DFT results

Formula & Space group & Case & Method & Remark & Result & measured \\
\hline
Ga3PAsSb & P3m1 & - & r²SCAN+SOC & - & volume 23.9 Å³ per atom & - \\
ZrTi$_3$Ag$_2$Cu$_2$ & I4mm & - & BEEF-vdW & - & density of states within about 0.4 eV of the Fermi level 0.680 states/eV per atom; energy of mixing from Ti2AgCu and Zr2AgCu in the P4mm structure 15.77 meV/atom & - \\
FeRh$_2$In & P4/mmm & at 9 GPa & DFT-r2SCAN & - & density of states within about 0.2 eV of the Fermi level 0.573 states/eV per atom; mean Fermi velocity 3.358 10⁵ m/s; spin polarisation near the Fermi level -44.76 %; largest spin moment on one atom 3.436 μB & - \\
Zr$_3$Sn$_2$S$_5$Se$_5$ & P3m1 & - & r²SCAN+D3(BJ) & - & density 4.859 g/cm³; mean distance to the nearest neighbour 2.621 Å; lattice constant a 3.733 Å; lattice constant c 30.20 Å; mean distance from the Zr site to its 6 nearest neighbours 2.628 Å & - \\
Sc$_3$CoNi$_2$ & P4/mmm & - & BEEF-vdW & - & density of states within about 0.4 eV of the Fermi level 0.670 states/eV per atom; spin polarisation near the Fermi level 2.16 %; largest spin moment on one atom 0.654 μB & - \\
RbTl2NbSe4 & I-42m & at 3 GPa & DFT-r2SCAN & - & volume 29.3 Å³ per atom & - \\
Ca$_2$HfZrSbP$_3$ & Pm & - & PET-MAD-S 1.6 (machine-learned potential) & - & volume 22.7 Å³ per atom & - \\
CdBe$_3$SeTe$_3$ & Amm2 & - & GW (G₀W₀@r²SCAN) & - & calculated smallest direct gap 2.991 eV & - \\
Ti$_4$WCo$_5$ & P4/mmm & - & MS-B86bl & doubtful & spin polarisation near the Fermi level 40.24 % & - \\
Sc2PtAg & P4/mmm & - & DFT-r2SCAN & - & density 8.709 g/cm³; mean distance to the nearest neighbour 2.874 Å; lattice constant a 3.347 Å; lattice constant c 6.685 Å; mean distance from the Pt site to its 8 nearest neighbours 2.850 Å & - \\
Sc$_2$AgCu & Cmcm & - & DFT-PBEsol & - & formation energy -0.27 eV per atom & - \\
ordered SnS₀.₅Se₀.₅Te & #5 & - & DFT-PBEsol & - & lowest optical phonon at the zone centre (negative if imaginary) 53.80 cm⁻¹ & - \\
delafossite silver aluminium oxide & R$\bar{3}$m & -1% biaxial strain in the (0001) plane & PET-OMat-S+D3(BJ) (machine-learned potential) & - & energy relative to the unstrained cell 2.581 meV/atom; mean in-plane stress, positive in tension -3.832 GPa & - \\
Hf$_2$ZrGa$_3$Al$_6$ & Fmmm & +0.8% biaxial strain in the (001) plane & DFT-r2SCAN & - & density of states within about 0.4 eV of the Fermi level 0.287 states/eV per atom; energy relative to the unstrained cell 2.030 meV/atom; mean in-plane stress, positive in tension 2.296 GPa & - \\
MgCuZn2 & I-4m2 & - & DFT-HSE06 & - & calculated band gap 0.00 eV & - \\
Ni$_3$Sn & I4/mmm & -3% biaxial strain in the (110) plane & DFT-PBEsol & - & volume 12.2 Å³ per atom & unstrained Ni3Sn (Fm-3m): volume = 13.37 Å³/atom (diffraction) \\